| compound | symmetry | case | functional | remark | result | measured |
|---|---|---|---|---|---|---|
| Fe-doped tetragonal (P42/nmc) HfO2 with Fe on 6.25% of cation sites and compensating vacancies on 1.56% of O sites | - | stress-free, one quasi-random Hf30Fe2O63 cell | DFT (r2SCAN) | not checked against measurements; the tetragonal cell is distorted, and is tetragonal only on average | shortest edge of the pseudocubic cell 5.067 Å; middle edge of the pseudocubic cell 5.084 Å; longest edge of the pseudocubic cell 5.186 Å | - |
| N-doped Σ5 (210)[001] symmetric tilt grain boundary in fcc Cu | - | 1.17 solute atoms per nm² | DFT (PBEsol) | the same calculation in r2SCAN missed its lab check | segregation energy from its most stable site in bulk Cu (negative if bound) (most stable site) -0.75 eV | - |
| amorphous In-Ga-Zn-O (In:Ga:Zn = 1:3:6) | - | Ga atom (bonded to 4 O; 3.77 Å from the defect) at an O vacancy (charge 0; the missing O was bonded to 1 Ga and 2 Zn; nearest metals Zn at 1.6 Å, Ga at 1.6 Å, Zn at 2.2 Å, Zn at 2.6 Å and Ga at 3.3 Å) | DFT (r2SCAN) | such values missed their lab check; a learned potential made the glass | quadrupole coupling C_Q of ⁷¹Ga -19.5 MHz; field-gradient asymmetry η 0.89 | - |
| AlB2-type niobium diboride | P6/mmm, No. 191 | - | rev-vdW-DF2 | not checked against measurements | formation energy -0.73 eV per atom | formation enthalpy = -219 kJ/mol (298 K, calorimetry) |
| wurtzite zinc oxide | P63mc, No. 186 | H interstitial complexed with a vacancy on the Zn sublattice (H_i–V_Zn), charge 0, spin 1/2, about C1 symmetry, nucleus: O with 4 Zn at 1.96 to 1.99 Å, 3.03 Å from the atom with the most spin | hybrid DFT (HSE06) | - | principal ¹⁷O hyperfine value (smallest in size) 2.16 MHz; principal ¹⁷O hyperfine value (middle in size) 2.24 MHz; principal ¹⁷O hyperfine value (largest in size) -14.2 MHz; core-polarization part of the isotropic ¹⁷O hyperfine coupling 4.52 MHz | - |
| ferromagnetic Ni(100) slab with one Al-for-Ni substitution 3.4 Å below the surface | - | - | r2SCAN+rVV10 on rescaled rev-vdW-DF2 geometries | the same calculation in rev-vdW-DF2 missed its lab check on pure metals | substitution energy (Al taken from solid Al, Ni returned to ferromagnetic solid Ni) -1.43 eV; segregation energy (from the like site 5.2 Å deep, negative if this site is favored) 0.05 eV | - |
| gas-phase dissociation AlMe2(GeH3)⁻ → AlMe2⁻ + GeH3 | - | - | ωB97M-V//ωB97X-D3(BJ) | not checked against measurements | dissociation energy at 0 K 2.50 eV | - |
| Mo (molybdenum) | Im-3m, No. 229 | F interstitial (F_i), most stable site, F next to 4 Mo, F taken from F2 gas | PBEsol on rescaled r2SCAN geometries | not checked against measurements | solution energy (without zero-point energy) 1.68 eV; solution energy (with zero-point energy from r2SCAN) 1.73 eV | - |